First-principles data

PET-MAD-S 1.6 (machine-learned potential) gives triclinic CsTlAg<sub>2</sub>Br<sub>3</sub>Cl (space group P1, no. 1) an average volume per atom of 35 Å³/atom.
BEEF-vdW predicts that tetragonal MgZr<sub>3</sub> (space group I4/mmm, no. 139) (+1.5% (001) biaxial strain) has an average volume per atom of 23 Å³/atom.
MACE-MPA-0 (machine-learned potential) predicts that orthorhombic Mg<sub>2</sub>BiAsO<sub>6</sub> (space group Cmcm, no. 63) has an average volume per atom of 14 Å³/atom.
GFN1-xTB (tight binding) predicts that Si5C3Ge2 (space group I-4m2) (-1.6% biaxial strain in the (001) plane) has an average volume per atom of 15 Å³/atom.
DFT-PBEsol gives tetragonal K<sub>2</sub>TlVSe<sub>4</sub> (space group I-42m, no. 121) (under 1.5 GPa pressure) an average volume per atom of 27 Å³/atom.
WC gives Li2SiS3 (space group Cmc21) an average volume per atom of 20 Å³/atom.
PET-MAD-S 1.6+D3(BJ) (machine-learned potential) gives trigonal AlSiP (space group P3m1, no. 156) (-3% (0001) biaxial strain) an average volume per atom of 19 Å³/atom.
DFT-PBEsol predicts that monoclinic PtB<sub>2</sub>O<sub>4</sub> (space group C2/c, no. 15) has an average volume per atom of 9 Å³/atom.
DFT (LDA) predicts that hexagonal ZrCuSn (space group P6<sub>3</sub>mc, no. 186) has an average volume per atom of 18 Å³/atom.
DFT-PBEsol predicts that NbPtAl2 (space group P4/mmm) (+1.5% uniaxial strain along [001]) has an average volume per atom of 15 Å³/atom.
HSEsol predicts that Lu2CuAl3 (space group P3m1) has an average volume per atom of 19 Å³/atom.
r2SCAN+rVV10 predicts that orthorhombic Ti<sub>5</sub>Ir (space group Cmmm, no. 65) has an average volume per atom of 16 Å³/atom.
DFT (LDA) gives trigonal GaB<sub>2</sub>As<sub>2</sub>Sb (space group P3m1, no. 156) an average volume per atom of 18 Å³/atom.
PET-OMat-S (machine-learned potential) gives rhombohedral MgSiSe<sub>3</sub> (space group R-3, no. 148) an average volume per atom of 22 Å³/atom.
DFT-PBEsol predicts that orthorhombic YRhIn<sub>2</sub> (space group Cmcm, no. 63) (-0.8% (100) biaxial strain) has an average volume per atom of 21 Å³/atom.
mBEEF predicts that Rb2NaAlF6 (space group P-3m1) has an average volume per atom of 17 Å³/atom.
HISS gives TiSe2 (space group P21/m) an average volume per atom of 24 Å³/atom. In experiments on TiSe2 (P-3m1), the volume is 21.60 Å³/atom (diffraction).
MACE-MPA-0 (machine-learned potential) predicts that β-cristobalite silicon(IV) oxide (space group I-42d, no. 122) (-0.8% (001) biaxial strain) has an average volume per atom of 16 Å³/atom. In experiments on unstrained SiO2 (P3221), the volume is 12.55 Å³/atom (diffraction).
DFT-PBEsol gives AgCuAl2Te4 (space group I-4) (+2% biaxial strain in the (100) plane) an average volume per atom of 29 Å³/atom.
r2SCAN+D3(BJ) gives trigonal SnPtS<sub>4</sub> (space group P-3m1, no. 164) (uniaxial strain ∥ [1-100]: +4.5%) an average volume per atom of 21 Å³/atom.
DFT-HSE06 predicts that orthorhombic ordered CsBr<sub>0.75</sub>I<sub>0.25</sub> (space group Cmmm, no. 65) has an average volume per atom of 52 Å³/atom.
r2SCAN+rVV10 predicts that orthorhombic CuSiSO<sub>2</sub> (space group Pmc2<sub>1</sub>, no. 26) (under 4 GPa pressure) has an average volume per atom of 13 Å³/atom.
HISS predicts that As2BaGe2Rh4Sr (space group Amm2) has an average volume per atom of 20 Å³/atom.
DFT-HSE06 predicts that Sr2Ta2O7 (space group C2/m) has an average volume per atom of 18 Å³/atom. As measured, Sr2Ta2O7 (Cmc21) has a volume of 13.84 Å³/atom (diffraction).
PET-OMat-S (machine-learned potential) gives NbAu5 (space group P2/m) an average volume per atom of 18 Å³/atom.
MACE-MPA-0 (machine-learned potential) predicts that CdSSe2TeZn3 (space group Amm2) has an average volume per atom of 26 Å³/atom.
DFT-PBEsol gives rhombohedral Be<sub>2</sub>Cd<sub>3</sub>S<sub>3</sub>Se<sub>2</sub> (space group R3m, no. 160) an average volume per atom of 21 Å³/atom.
DFT-HSE06 predicts that Zr2TiCu (space group P4/mmm) (+1% biaxial strain in the (100) plane) has an average volume per atom of 19 Å³/atom.
DFT-r2SCAN predicts that Zr8HfTiGa2 (space group I4/mmm) has an average volume per atom of 21 Å³/atom.
DFT-r2SCAN predicts that orthorhombic KLiTe (space group Pnma, no. 62) has an average volume per atom of 29 Å³/atom. Measurements on KLiTe (P4/nmm) find a volume of 30.12 Å³/atom (diffraction).
DFT-r2SCAN predicts that triclinic MgCd<sub>3</sub>HgO<sub>5</sub> (space group P1, no. 1) has an average volume per atom of 16 Å³/atom.
DFT-PBEsol gives Nb4N4S3O (space group P1) an average volume per atom of 13 Å³/atom.